formula & space group & case & theory & result & experiment \\
\hline
KMnSb & P4/nmm & - & r²SCAN & volume per atom 29.6 Å^3/atom & volume 29.00 Å³/atom (diffraction) \\
ScCo$_5$ & Cmmm & - & r²SCAN & net spin moment 1.31 μ_B/atom & - \\
FeTeSe & P213 & no spin & r²SCAN & volume per atom 18.3 Å^3/atom & - \\
La3HgN & Pm-3m & - & r²SCAN & G 37 GPa; elastic modulus 95 GPa & - \\
FeRhO3 & P63/mmc & - & r2SCAN+U & theoretical density 6.36 g/cm^3; formation energy with respect to competing phases 46 meV per atom & - \\
Mg$_3$Fe$_9$Cr$_4$O$_{24}$ & P1 & - & r²SCAN & net spin moment 0.00 μ_B/atom & - \\
SrFe$_2$Se$_4$ & I422 & - & r2SCAN+rVV10 & calculated minimum direct band gap 1.29 eV & - \\
KPtTe & Pmma & - & r2SCAN+rVV10 & net spin moment 0.00 μ_B/atom & - \\
Na$_2$LiAlF$_6$ & Fm$\bar{3}$m & - & GGA-PBE & net spin moment 0.00 μ_B/atom & - \\
CaB$_2$C$_6$ & Amm2 & - & r²SCAN & net spin moment 0.00 μ_B/atom & - \\
LaOs$_2$Ge$_2$ & I4/mmm & - & r2SCAN+rVV10 & calculated energy band gap 0.00 eV & - \\
TiVGaC & P$\bar{3}$m1 & - & r²SCAN & theoretical density 5.92 g/cm^3; formation energy with respect to competing phases 9 meV per atom; cohesive energy (E$_{coh}$) 5.66 eV atom⁻¹; electronic DOS g(E$_F$) 0.34 per eV per atom & - \\
Cs3CuFeO4 & C2/c & - & r²SCAN & net spin moment 0.00 μ_B/atom & - \\
Ag$_2$MnTe$_3$ & Imm2 & - & r²SCAN & theoretical density 5.88 g/cm^3; formation energy with respect to competing phases 97 meV per atom; cohesive energy (E$_{coh}$) 2.78 eV atom⁻¹; electronic DOS g(E$_F$) 0.55 per eV per atom & - \\
BeSO$_4$ & I$\bar{4}$ & - & HSE & calculated energy band gap 9.10 eV & - \\
SiAs & R3m & - & HSE & calculated energy band gap 1.26 eV & SiAs (C2/m): band gap 1.45 eV (powder, diffuse reflectance) \\
spinel CdCr2Se4 & Fd-3m & double counting: following, kelvin: 600 & PBEsol+DMFT at 600 K, paramagnetic & PM-phase electronic gap within DMFT 1.1 eV; largest PM-state long-lived site magnetic moment along one axis calculated with DMFT 3.3 Bohr magnetons; maximum instantaneous local moment along a single axis (DMFT) 3.44 Bohr magnetons & CdCr2Se4 (spinel, Fd-3m): band gap 1.32 eV \\
Cs$_2$CrTiN$_4$ & F$\bar{4}$3m & - & r2SCAN+rVV10 & calculated energy band gap 0.66 eV & - \\
K$_2$CuAuBr$_6$ & P2$_1$/c & - & HSE & calculated minimum direct band gap 0.88 eV & - \\
CaB$_2$O$_4$ & C2/c & - & GGA-PBEsol & constant-volume pressure rise per kelvin at 300 K from DFT-PBEsol 2.24 MPa/K & - \\
Ti$_2$Ir$_2$Al & I4/mmm & - & r²SCAN & calculated energy band gap 0.00 eV & - \\
AgGaGeSe4 & I-4 & - & r2SCANh & net spin moment 0.00 μ_B/atom & - \\
WReB8 & Pmmm & - & r²SCAN & calculated energy band gap 0.00 eV & - \\
AlSiCN & P3m1 & - & r²SCAN & theoretical density 3.24 g/cm^3; formation energy with respect to competing phases 30 meV per atom; cohesive energy (E$_{coh}$) 6.10 eV atom⁻¹ & - \\